MACE-MPA-0+D3(BJ) (machine-learned potential) gives trigonal Ba<sub>3</sub>SrTaNbO<sub>9</sub> (P3m1, trigonal) a cell volume per atom of 15.8 Å³/atom.
PET-OMat-S (machine-learned potential) gives Ti3MoN2 (Imm2) a cell volume per atom of 12.5 Å³/atom.
DFT (PBEsol) predicts that HfTiGe2 (P21/m) has a cell volume per atom of 16.8 Å³/atom.
MACE-MPA-0 (machine-learned potential) predicts that Si6C5Ge (Pmm2) has a cell volume per atom of 11.8 Å³/atom.
PET-MAD-S 1.6+D3(BJ) (machine-learned potential) gives CuAu-ordered Ga2PAs (P-4m2) a cell volume per atom of 21.2 Å³/atom.
When Y2O3 (Ia-3) is measured, the volume is 14.81 Å³/atom (diffraction). DFT (PBEsol) gives rhombohedral Y<sub>2</sub>O<sub>3</sub> (R-3c, rhombohedral) a cell volume per atom of 14.3 Å³/atom.
When LiNbO3 (R3c) is measured, the volume is 10.55 Å³/atom (diffraction). PET-MAD-S 1.6 (machine-learned potential) predicts that ferroelectric LiNbO<sub>3</sub> (R3c, rhombohedral) has a cell volume per atom of 10.5 Å³/atom.
MACE-MPA-0 (machine-learned potential) gives tetragonal Ba<sub>4</sub>Zr<sub>2</sub>SnPbO<sub>12</sub> (I4/mmm, tetragonal) a cell volume per atom of 15.5 Å³/atom.
When MgAg (Pm-3m) is measured, the volume is 17.64 Å³/atom (diffraction). DFT-LDA gives MgAg (Pm-3m) a cell volume per atom of 17.0 Å³/atom.
RPBE predicts that Cd3HgTe4 (P-43m) has a cell volume per atom of 38.1 Å³/atom.
Experimentally, SrSe (Fm-3m) has a volume of 30.23 Å³/atom (diffraction). r²SCAN+D3(BJ) gives rock-salt SrSe a cell volume per atom of 30.3 Å³/atom.
SevenNet-l3i5 (machine-learned potential) gives hexagonal Nb<sub>3</sub>VN<sub>4</sub> (P-6m2, hexagonal) a cell volume per atom of 10.5 Å³/atom.